Simulation summary

## InGaN2 [R-3m]
LAK results
computed minimum direct energy gap: 1.623 eV
experiment: In0.5Ga0.5N (alloy, wurtzite, P63mc): band gap = 1.75 eV (film, 295 K, optical absorption)

## Mg2Cd2HgTeSe4 [C2], (100) surface, 9.7 Å film
DFT (PBEsol) results
computed minimum direct energy gap: 1.267 eV

## scheelite-type NaO4I [I41/a]
DFT (PBE) results
computed minimum direct energy gap: 2.338 eV

## Sn2GeSSe5 [Cm], two-dimensional crystal, 2 ML
HSE06@PBE results
computed minimum direct energy gap: 1.077 eV